[DFT-PBE] HfZr2Si3C6 (space group P31m): average volume per atom = 13.4 Å^3/atom
[r2SCAN+D3(BJ)] trigonal Pb2CdSeTe2 (space group P3m1), pressurized to 3 GPa: average volume per atom = 28.5 Å^3/atom
[DFT-PBEsol] monoclinic TaAl (space group C2/m): ρ_calc = 10.40 g cm⁻³, average nearest-neighbor distance ⟨d_NN⟩ = 2.789 Å, cell parameter a = 10.69 Å, unit-cell edge length b = 2.811 Å, c = 5.000 Å, conventional-cell β = 117.9 degrees
[DFT-r2SCAN] tetragonal CSi3 (space group P-4m2): density of states at the Fermi level = 0.072 states/eV per atom
[DFT (LDA)] hexagonal Ga2NP (space group P-6m2) (remark: doubtful: it relaxed to a cell whose proportions differ from the given one's by over 8%): calculated energy band gap = 0.04 eV
[DFT-r2SCAN] rhombohedral SrPbF4 (space group R-3m): formation energy = -3.46 eV per atom
[HSE06@PBE] monoclinic HfPtS4 (space group P2/m), +3% uniaxial deformation along [100]: calculated min. direct gap = 1.794 eV
[DFT-PBEsol] orthorhombic HgBe3S2Se2 (space group Pmm2), under biaxial strain of -1% in the (010) plane: average volume per atom = 17.8 Å^3/atom
[DFT-PBEsol] tetragonal Nb4VN5 (space group I4/mmm), under biaxial strain of +3% in the (100) plane: density of states N(E) averaged over approximately E_F ± 0.2 eV = 0.538 states/eV per atom, spin polarization near the Fermi level = 18.81 %, highest spin magnetic moment among all atomic sites = 1.031 μ_B, strain energy per atom = 25.85 meV/atom, average of the two in-plane principal stresses (tension taken as positive) = 13.45 GPa
[DFT-PBE] L12 Fe3Ga (space group Pm-3m), opposite spins on successive (111) layers: net spin moment = 0.00 μB per atom
[DFT-PBE] rhombohedral Ni4GeSi3 (space group R3): cell parameter a = 6.436 Å, c = 8.015 Å, ρ_calc = 6.787 g cm⁻³, average nearest-neighbor distance ⟨d_NN⟩ = 2.385 Å, distance from nickel to the closest atom in its first coordination shell = 2.363 Å, distance from Ni to its farthest first-shell neighbor = 2.889 Å
[PET-MAD-S 1.6 (machine-learned potential)] tetragonal GeZrO4 (space group P-4m2), pressurized to 4 GPa: average volume per atom = 10.4 Å^3/atom; vs measured: GeZrO4 (I41/a) at ambient pressure: volume = 10.41 Å³/atom (diffraction)
[DFT-PBEsol] orthorhombic BiSb3SeTe5 (space group Imm2): cell parameter a = 4.368 Å, unit-cell edge length b = 6.247 Å, c = 22.12 Å, ρ_calc = 7.104 g cm⁻³, average nearest-neighbor distance ⟨d_NN⟩ = 3.057 Å, distance from bismuth to the closest atom in its first coordination shell = 3.123 Å
[PET-OMat-S (machine-learned potential)] trigonal In5AlAs6 (space group P3m1): average volume per atom = 28.6 Å^3/atom
[PBE+U] orthorhombic Mn2FeB2O6 (space group Pnnm): average volume per atom = 10.7 Å^3/atom
[PBE0@PBE] rhombohedral Bi3AlO6 (space group R3), under biaxial strain of -1.5% in the (0001) plane: calculated energy band gap = 4.26 eV
[DFT (LDA)] orthorhombic LiSbTe2 (space group Pnnm): total-energy difference E − E(ordered P-3m1) = 39.33 meV/atom
[DFT-PBEsol] rhombohedral Sc2In2GaN5 (space group R3m), +3% strain along the [0001] axis, no transverse cell relaxation: calculated min. direct gap = 1.174 eV
[SCAN] rock-salt indium phosphide (space group Fm-3m): density of states N(E) averaged over approximately E_F ± 0.2 eV = 0.513 states/eV per atom, average Fermi velocity = 7.107 10⁵ m/s
[DFT-PBEsol] tetragonal Pb2CuH6 (space group I4/mmm): density of states at the Fermi level = 0.148 states/eV per atom
[DFT-PBEsol] monoclinic Mo3Al8 (space group C2/m), -2% uniaxial deformation along [010]: density of states N(E) averaged over approximately E_F ± 0.4 eV = 0.219 states/eV per atom, strain energy per atom = 3.749 meV/atom, uniaxial stress (tension positive) = -4.044 GPa
[rigid-ion Morse (force field)] cubic strontium titanate (space group Pm-3m), +1.5% (111) biaxial strain, out-of-plane dimension fixed: strain energy per atom = 6.849 meV/atom, average of the two in-plane principal stresses (tension taken as positive) = 5.846 GPa
[DFT-PBEsol] trigonal HgZn3S4 (space group P3m1): lowest zone-center optical phonon frequency (negative if imaginary) = 29.67 cm⁻¹
[DFT-PBEsol] monoclinic In2Al4PAs5 (space group Cm): calculated min. direct gap = 1.182 eV